Simulation summary

At the DFT (PBE) level, a titanium-for-vanadium substitution in calcite-type vanadium borate (1 in 8) (remark: doubtful: it includes the strain energy of another functional's geometry) shows a substitution energy of -1.60 eV. According to HSE06@PBE, the magnesium zinc sulfide MgZn3S4 in Pmn2_1 has a computed E_gap of 3.66 eV. When Zn0.75Mg0.25S (alloy, P63mc) is measured, the band gap is 3.95 eV (film, 300 K, optical transmission). At the r2SCAN+D3(BJ) level, WReS4 in C2/m shows a computed E_gap of 0.00 eV. According to r2SCAN+rVV10, the cadmium lead oxide CdPbO2 in P4mm has a volume per atom of 17.5 A^3/atom. At the mBJ level, SnGeSi10 in Pm shows a CBM effective mass of 0.29 m_e. At the BLYP level, the (0001) surface plane of intermetallic LuAl3 in P6_3/mmc (4.6 Å film) (remark: doubtful: it includes the strain energy of another functional's geometry) shows a surface energy of 0.79 J/m^2. According to r2SCAN+SOC, a neutral Te vacancy (next to 3 Nb) in NbMoTe4 in P-6m2 (24-atom cell, from the pure elements) (remark: doubtful: it includes the strain energy of another functional's geometry) has a ΔE_f of 1.75 eV. At the DFT (PBE) level, a neutral missing sulfur atom (next to 1 Cd and 3 Mg) in magnesium cadmium zinc sulfide MgCd2ZnS4 in P3m1 (32-atom cell, from the pure elements) (remark: doubtful: it includes the strain energy of another functional's geometry) shows a ΔE_f of 3.28 eV.